[EV93] zinc silicate [#122], pressurized to 2.5 GPa: computed band gap = 3.4 eV [lab value: Zn2SiO4 (willemite, R-3) at ambient pressure: band gap 5.4 eV]
[GGA-PBEsol] Nb₃P₂ [#127]: formation energy = -0.9 eV per atom
[BEEF-vdW] V₅Al [#12]: density of states within about 0.2 eV of the Fermi level = 1.397 states/eV per atom
[HSE06+D3(BJ)] As2S3 [P21/m]: reflectance at 589 nm = 51.70 %, refractive index at 193 nm = 1.377, extinction coefficient at 193 nm = 2.095 [lab value: As2S3 (amorphous): refractive index 2.41 (at 5300 nm)]
[r²SCAN] W₉Cu [#65]: volume = 16 Å³ per atom
[vdW-DF-C09] Co₂NiPd [#11]: net magnetic moment = 1.1 μB per atom
[PET-OMAD-S (machine-learned potential)] Ba₂PbSi₂O₇ [#139], pressurized to 10 GPa: volume = 11 Å³ per atom
[SG4] CuAg6Sb2 [P-62m] (remark: doubtful: the k-mesh, or the interpolation on it, may be too coarse): density of states within about 0.2 eV of the Fermi level = 0.290 states/eV per atom
[GGA-PBEsol] CoCu₆Al₇ [#10], -0.75% isotropic strain within the (001) plane: energy relative to the unstrained cell = 0.757 meV/atom, mean in-plane stress, positive in tension = -1.445 GPa
[GGA-PBEsol] MnSiN2 [P63/mmc], on the lattice of MnCN2: density of states within about 0.2 eV of the Fermi level = 0.291 states/eV per atom, largest spin moment on one atom = 2.733 μB
[PET-MAD-S 1.6 (machine-learned potential)] Ag₅SbTe₄ [#12]: bulk modulus = 42 GPa
[HSE] copper germanium sulfide [#8]: volume = 19 Å³ per atom
[TPSSh] Ga₂SSe₂ [#9]: computed band gap = 2.4 eV
[SCAN] InBSb₂ [#160]: density of states within about 0.2 eV of the Fermi level = 0.213 states/eV per atom, mean Fermi velocity = 4.738 10⁵ m/s
[r2SCAN+D3(BJ)] InGa₇Se₅S₃ [#156], pressurized to 4.5 GPa: mean electron effective mass = 0.52 electron masses
[WC] HfNiC2 [P4/nmm]: volume = 10 Å³ per atom
[SevenNet-l3i5 (machine-learned potential)] beta-CuCNS [#186]: volume = 18 Å³ per atom [lab value: CuCNS (Pbca): volume 16.53 Å³/atom (diffraction)]
[HSE] Ge6SnSi3C6 [Pm], +1% biaxial strain in the (001) plane: longest distance from Si to its first shell of neighbours = 2.035 Å, strain normal to the (001) plane = -0.310 %
[HSEsol] VAu5Ag2 [I4/mmm]: density of states within about 0.2 eV of the Fermi level = 0.264 states/eV per atom, spin polarisation near the Fermi level = 8.50 %, largest spin moment on one atom = 2.560 μB
[GGA-PBEsol] MnFeCoNi [#119], pressurized to 6 GPa: net magnetic moment = 1.0 μB per atom [lab value: MnFeCoNi (fcc, Fm-3m) at ambient pressure: saturation moment per atom 0.19 μB (as-cast, not at 0 K)]
[SevenNet-0 (machine-learned potential)] MgMn₂Al₅ [#139]: elastic Debye temperature = 351.2 K
[PET-OMat-S (machine-learned potential)] Hf2VGe2 [P4/mbm]: volume = 17 Å³ per atom
[r²SCAN] L12 VIr₃, pressurized to 2 GPa: elastic constant C44 = 291.1 GPa, Poisson's ratio (Hill average) = 0.224, longitudinal speed of sound in a polycrystal = 5.993 km/s, transverse speed of sound in a polycrystal = 3.574 km/s, elastic Debye temperature = 491.7 K
[HSE] Ti2Si2O7 [C2/m], +0.75% uniaxial strain along [010]: net magnetic moment = 0.2 μB per atom